Calculations on the (0 1 0) SrCuInSe3 surface (P21/m, No. 11) (8.1 Å slab) with r²SCAN+D3(BJ)-ATM yield a calculated energy band gap of 1.6 eV.
With DFT (r2SCAN), we obtain for Ga4Al2PSb4As (P1, No. 1) a formation enthalpy of -0.3 eV per atom.
With SevenNet-l3i5 (machine-learned potential), we obtain for Mg2Cu3Ga (P63/mmc) a bulk modulus B of 92 GPa.
With optB88-vdW, we obtain for Sr3Pd6Sn3As2P (Fmm2, No. 42) (remark: doubtful: it includes the strain energy of another functional's geometry) a formation energy referenced to the I4mm phases of SrPd2SnP and SrPd2SnAs of -3.599 meV atom⁻¹.
With DFT (r2SCAN), we obtain for the (1 0 0) ZrNbN surface (P4/nmm, No. 129) (4.9 Å slab) a work function of 3.2 eV.
Calculations on Fe substituting for Te in Pt3TeSSe4 (P3m1) (1 in 4) with r²SCAN-L yield a density of electronic states g(E) within roughly 0.4 eV on either side of the Fermi level of 0.281 states/eV per atom, an electron spin polarization in an energy window around EF of 1.48 %, a net spin magnetisation per cell of 4.059 μ_B and a maximum spin magnetic moment on a single atom of 3.335 μ_B.
With MGGAC, we obtain for Nb5Co (Cmmm, No. 65) a density of electronic states g(E) within roughly 0.2 eV on either side of the Fermi level of 0.872 states/eV per atom.
Calculations on the (11-20) MnFePdNi surface (P3m1, No. 156) (3.8 Å slab) with DFT-PBEsol yield a magnetic moment per atom of 1.9 μB per atom.
Calculations on In substituting for Au in Au4Cu4Ge (I4/mmm) (1 in 12) with TM yield a density of electronic states g(E) within roughly 0.4 eV on either side of the Fermi level of 0.311 states/eV per atom.
With HSE12, we obtain for the (1 1 0) monoclinic HfO2 surface (P21/c, No. 14) (10.8 Å slab) a CBM depth below vacuum of 1.4 eV. Measurements on HfO2 (phase not stated) find an electron affinity of 2.5 eV.
Calculations on a P-for-Se substitution (site 5 of 5) in Hg6SSe5 (P1, No. 1) (site fraction 1/10) with DFT-PBEsol yield a ΔE_sub of 1.1 eV.
Calculations on CsBr2 (C2/m, No. 12) with DFT-PBEsol yield a G_VRH of 3.12 GPa, a Young's modulus (Voigt–Reuss–Hill average) of 8.47 GPa, a Poisson's ratio νH in the Hill approximation of 0.358, a longitudinal sound velocity vl (polycrystalline) of 1.970 km/s, a vt (polycrystal) of 0.926 km/s and a Debye temperature derived from elastic moduli of 87.56 K.
Calculations on a nanosheet of W3S4Te2 (Cm, No. 8) (thickness of 2 layers) with r²SCAN+D3(BJ) yield a cleaving energy of 0.6 J/m².
Calculations on MgNi5Te6 (P-31m, No. 162) with MACE-MPA-0 (machine-learned potential) yield a bulk modulus B of 81 GPa.
Calculations on the (1 0 0) Pd5In2Ge surface (Pbam, No. 55) (14.0 Å slab) with hybrid DFT (HSE06) yield a work function of 4.4 eV.
With DFT-PBEsol, we obtain for a Ga-for-Si substitution in CeMo2CSi2 (P4/mmm, No. 123) (site fraction 1/8) a density of electronic states g(E) within roughly 0.4 eV on either side of the Fermi level of 1.254 states/eV per atom.
Calculations on HfZr2TiN2 (Amm2) with DFT (r2SCAN) yield an a of 3.222 Å, a b-axis length of 7.676 Å and a lattice parameter c of 7.266 Å.
Calculations on Ti4Cu3PtAl8 (I4/mmm, No. 139) with DFT (r2SCAN) yield a mean atomic volume of 15 Å³ per atom.
With DFT (r2SCAN), we obtain for In3Ga2AlGeSb5 (C2, No. 5) (closely spaced dopants) a pair binding energy (negative = bound) of 0.072 eV.
Calculations on the (10-11) 2H-Ag surface (10.9 Å slab) with BEEF-vdW yield a calculated energy band gap of 0.0 eV. Experimentally, bulk Ag (Fm-3m) has a band gap of 0 eV (a metal, no gap).
With r²SCAN+D3(BJ)+SOC, we obtain for a neutral Cs interstitial in Cs4Ag2PBi (Amm2, No. 38) (32-atom supercell, referenced to the pure elements) (remark: doubtful: it includes the strain energy of another functional's geometry) a formation enthalpy of 1.7 eV.
With TASK, we obtain for a Ni-for-Ag substitution in B11 TiAg (with 25% nickel) a density of electronic states g(E) within roughly 0.4 eV on either side of the Fermi level of 0.521 states/eV per atom.
With SevenNet-0 (machine-learned potential), we obtain for Na4SiCN4 (C2/m) (remark: doubtful) a bulk modulus B of 42 GPa.
Calculations on the (11-20) Ba2AuCu surface (R3m, No. 160) (4.5 Å slab) with DFT-PBEsol yield a work function of 2.8 eV.
With WC, we obtain for SrAu2SiSe4 (I222) (remark: doubtful: it includes the strain energy of another functional's geometry) a formation enthalpy of -0.6 eV per atom.
Calculations on Nb substituting for Ti in TiVMo2O6 (R3) (1 in 4) with DFT-PBEsol (remark: doubtful: the cell isn't fully relaxed) yield a density of electronic states g(E) within roughly 0.4 eV on either side of the Fermi level of 0.528 states/eV per atom, an electron spin polarization in an energy window around EF of -7.08 %, a net spin magnetisation per cell of 2.448 μ_B and a maximum spin magnetic moment on a single atom of 1.119 μ_B.
Calculations on the (100) surface of CaPt3P (I4mm) (4.0 Å film) with hybrid DFT (HSE06) yield a work function of 3.8 eV.
Calculations on CsRbPdH2 (Cmcm) with DFT (r2SCAN) yield a mean atomic volume of 25 Å³ per atom.
With PET-OMat-S (machine-learned potential), we obtain for the (110) surface of MoCoGa (I4mm) (13.7 Å film) a specific surface energy of 1.9 J/m².
Calculations on oP10-CrB4 with OFR2 yield a mean atomic volume of 7 Å³ per atom. Experimentally, CrB4 (Immm) has a volume of 7.45 Å³/atom (diffraction).
Calculations on the (11-20) SrHfSb2 surface (R-3m, No. 166) (8.4 Å slab) with PET-OMat-S (machine-learned potential) yield a specific surface energy of 0.6 J/m².
Calculations on the (1 0 0) TbNi2Ge2 surface (I4/mmm, No. 139) (4.0 Å slab) with DFT-PBEsol yield a density of electronic states g(E) within roughly 0.2 eV on either side of the Fermi level of 2.107 states/eV per atom, an electron spin polarization in an energy window around EF of -66.38 % and a maximum spin magnetic moment on a single atom of 5.751 μ_B.